Ta2VTe4 in C2/m; r2SCAN; magnetic moment per atom 0.0 μB/atom
CuCd2(PO4)2 in P-1; r2SCAN+U; magnetic moment per atom 0.0 μB/atom
C9H10CuN6O in P-1; r2SCAN+rVV10; magnetic moment per atom 0.0 μB/atom
TlSrUBr6 in P-31c; r2SCAN+U; magnetic moment per atom 0.3 μB/atom
ThCr2Si2-type LaCo2P2; r2SCAN; magnetic moment per atom 0.0 μB/atom [lab value: net moment = 0.184 μB/atom (at 2 K, from Arrott plots of the magnetisation, on a single crystal)]
K3ReClF6 in P4/mbm; r2SCAN; magnetic moment per atom 0.3 μB/atom
NaBa3Ru2O9 in P63/mmc; r2SCAN; magnetic moment per atom 0.0 μB/atom
Cs3InPu2Br9 in C2/m; r2SCAN+rVV10; magnetic moment per atom 0.7 μB/atom
K3Mn2O8 in C2/m; r2SCAN+U; magnetic moment per atom 0.1 μB/atom
Fe4NiIr2 in C2/c; r2SCAN; magnetic moment per atom 0.0 μB/atom
K4ScNp3O12 in Im-3m; r2SCAN; magnetic moment per atom 0.0 μB/atom
CaLa3Al2 in Pmc21; r2SCAN; magnetic moment per atom 0.1 μB/atom
Ce2Pt2In in P4/mbm; r2SCAN; magnetic moment per atom 0.0 μB/atom
Li2CrTiS4 in P2/m; r2SCAN; magnetic moment per atom 0.2 μB/atom
RbAg2CrCl8 in P-1; r2SCAN+U+rVV10; magnetic moment per atom 0.0 μB/atom
EuAuAl in Pnma; r2SCAN; magnetic moment per atom 0.0 μB/atom
CuCo2Fe3(PO4)6 in R3; r2SCAN+U; magnetic moment per atom 0.1 μB/atom
LaMnCoC2 in I-4m2; r2SCAN; magnetic moment per atom 0.0 μB/atom
NaCo2As3O10 in P-1; r2SCAN+U; magnetic moment per atom 0.0 μB/atom
La11V4O26 in P-1; r2SCAN+U; magnetic moment per atom 0.0 μB/atom
RbMn5S8 in P1; r2SCAN; magnetic moment per atom 0.3 μB/atom
Pd12Pt5Ag in C2/m; r2SCAN; magnetic moment per atom 0.4 μB/atom
AcUS4 in C2/c; r2SCAN+rVV10; magnetic moment per atom 0.0 μB/atom
Ti2Mn2C3 in C2/m; r2SCAN; magnetic moment per atom 0.0 μB/atom